DFT results

* CdTiN2 in R-3m, -0.8% biaxial strain in the (0001) plane: revPBE calculated smallest direct gap 1.197 eV
* Al2 As2 Ga1 P1 in P3m1, #156: r²SCAN calculated smallest direct gap 1.884 eV
* cadmium sulphide in P6_3mc, #186: revTPSS calculated smallest direct gap 1.260 eV; vs experimental value: CdS (sphalerite, F-43m): band gap = 2.4 eV
* Al1 Ga1 O6 Sc2 in P-6m2, #187, under uniaxial strain of -1.5% in the [1-100] direction: B3LYP calculated smallest direct gap 5.518 eV
* Ga2AlN3 in I-4m2: GGA-PBE calculated smallest direct gap 2.250 eV; vs experimental value: Ga2AlN3 (alloy, P63mc): band gap = 4.09 eV (film, photoluminescence peak)
* O4 Si1 Sn1 in C2, #5, under uniaxial strain of +3% in the [001] direction: MS2 calculated smallest direct gap 3.352 eV
* Li1 Nb2 O6 Rb1 in R3, #146: GGA-PBEsol calculated smallest direct gap 3.963 eV
* MgZnO2 in P4mm: GGA-PBEsol calculated smallest direct gap 2.874 eV; vs experimental value: MgZnO2 (alloy, P63mc): band gap = 4.5 eV (film)
* HfO2 in C2/m: HSE06@PBE calculated smallest direct gap 7.149 eV; vs experimental value: HfO2 (phase not stated): smallest direct gap = 5.9 eV
* Cd1 Hg1 S3 Zn1 in P3m1, #156, -3.6% biaxial (0001) strain at constant perpendicular cell length: PBE0 calculated smallest direct gap 2.121 eV
* Ga2 Se1 Te1, atomically thin sheet, ε = +4.5% along the shortest lattice translation, zero transverse strain: HSE calculated smallest direct gap 1.788 eV
* Mo1 O6 W1, atomically thin sheet, uniaxial strain εxx = -1.2%, x ∥ shortest lattice vector: GGA-PBE calculated smallest direct gap 2.368 eV
* Cd1 S2 Zn1 in P3m1, #156, ε_biax = +4.5% in the (0001) plane: GGA-PBE calculated smallest direct gap 1.191 eV
* trigonal Te in P3221: GW (G₀W₀@PBE) calculated smallest direct gap 0.439 eV; vs experimental value: band gap = 0.33 eV
* O6 Pb2 Sn1 Zr1 in I4/m, #87, pressurized to 16 GPa: HSE06@PBE calculated smallest direct gap 3.362 eV
* sodium lanthanum titanate in I-42m, #121, ε_biax = +2.4% in the (001) plane: GGA-PBEsol calculated smallest direct gap 1.971 eV